Compound & Space group & Case & Method & Remark & Highest zone-center phonon frequency [cm⁻¹] & experimental value \\
\hline
In5BN6 & Pmm2 & - & DFT (PBE) & without LO-TO splitting & 943 & - \\
CuSbS2 & Amm2 & - & PET-OMAD-S (machine-learned potential) & without LO-TO splitting & 283 & CuSbS2 (chalcostibite, Pnma): highest zone-centre phonon = 335 cm⁻¹ (film, Raman) \\
HfTiZr2O8 & I-42m & - & DFT (PBE) & without LO-TO splitting & 724 & - \\
trigonal Cd$_2$Hg$_2$S$_3$Se & P3m1 & - & DFT-LDA & without LO-TO splitting & 308 & - \\
InAlSb2 & I-42d & +2% biaxial strain in the (001) plane & DFT (PBEsol) & without LO-TO splitting & 298 & - \\
antifluorite potassium selenide & - & on the lattice of K2S & PET-MAD-S 1.6+D3(BJ) (machine-learned potential) & without LO-TO splitting & 160 & - \\
GaSe (gallium selenide) & - & atomically thin sheet, +2% biaxial strain in its plane & DFT (PBEsol) & without LO-TO splitting & 304 & - \\
orthorhombic CoPd$_3$Fe$_2$ & Amm2 & - & PET-OMat-S (machine-learned potential) & without LO-TO splitting & 237 & - \\
orthorhombic SiTe$_2$ (silicon ditelluride) & Ibam & - & r²SCAN+rVV10 & without LO-TO splitting & 411 & - \\
trigonal MgZnAsF & P3m1 & - & DFT (PBEsol) & without LO-TO splitting & 401 & - \\
GaAl3N4 & P3m1 & +1.6% uniaxial strain along [0001], other dimensions held & PET-MAD-S 1.6+D3(BJ) (machine-learned potential) & without LO-TO splitting & 809 & - \\
monoclinic Pt$_2$ZnCoO$_4$ & P2/m & - & MACE-MPA-0 (machine-learned potential) & without LO-TO splitting & 509 & - \\
RuIr & P4/mmm & +1.5% biaxial strain in the (001) plane & MACE-MPA-0 (machine-learned potential) & without LO-TO splitting & 129 & - \\
orthorhombic ordered Sn$_{0.5}$Si$_{0.5}$O$_2$ & Cmmm & -0.5% biaxial strain in the (010) plane & SevenNet-l3i5 (machine-learned potential) & without LO-TO splitting & 810 & - \\
orthorhombic GeTaCSn & Pmm2 & - & MACE-MPA-0 (machine-learned potential) & doubtful: it relaxed to a cell whose proportions differ from the given one's by over 8%; without LO-TO splitting & 430 & - \\
rhombohedral CdHfBi$_2$ & R$\bar{3}$m & - & DFT (PBE) & without LO-TO splitting & 137 & - \\
hexagonal ordered W$_{0.25}$Mo$_{0.75}$S$_2$ & P$\bar{6}$m2 & - & PET-OMat-S+D3(BJ) (machine-learned potential) & without LO-TO splitting & 461 & - \\
CaMgOS & Pmmm & - & MACE-MPA-0 (machine-learned potential) & without LO-TO splitting & 552 & - \\
BN (boron nitride) & - & atomically thin sheet, +2.4% uniaxial strain along a shortest lattice vector & DFT (PBE) & without LO-TO splitting & 1314 & - \\
cubic tantalum nitride & - & - & PET-OMAD-S (machine-learned potential) & without LO-TO splitting & 466 & - \\
hexagonal CoFe & P$\bar{6}$m2 & -1% biaxial strain in the (0001) plane & MEAM (force field) & without LO-TO splitting & 309 & - \\
cubic Ni$_8$CN & Fm$\bar{3}$m & - & MACE-MPA-0 (machine-learned potential) & without LO-TO splitting & 600 & - \\
hcp tantalum & P6$_3$/mmc & - & DFT (PBE) & without LO-TO splitting & 185 & - \\
monoclinic Ag$_3$In$_3$SnSb & Pm & - & PET-OMAD-S (machine-learned potential) & without LO-TO splitting & 155 & - \\
trigonal PtTe$_2$ (platinum ditelluride) & P$\bar{3}$m1 & - & DFT (PBE) & without LO-TO splitting & 162 & - \\
SnGe3 & P3m1 & - & DFT-LDA & without LO-TO splitting & 280 & - \\
rhombohedral Ru$_2$Co$_2$PdSi$_{10}$ & R3m & - & MACE-MPA-0 (machine-learned potential) & without LO-TO splitting & 357 & - \\
rhombohedral YInGa$_2$O$_6$ & R3 & - & MACE-MPA-0 (machine-learned potential) & without LO-TO splitting & 613 & - \\
orthorhombic GeSi$_2$ & Imm2 & +0.8% biaxial strain in the (001) plane & GFN1-xTB (tight binding) & without LO-TO splitting & 427 & - \\
orthorhombic LiInOTe & Pmm2 & -0.75% biaxial strain in the (001) plane & DFT (PBE) & without LO-TO splitting & 399 & - \\
monoclinic Ag$_2$PbTe$_3$ & Cc & - & MACE-MPA-0 (machine-learned potential) & without LO-TO splitting & 135 & - \\
trigonal ordered Cd$_{0.5}$Zn$_{0.5}$Se & P3m1 & on the lattice of CdZnS2 & Stillinger-Weber (force field) & without LO-TO splitting & 357 & - \\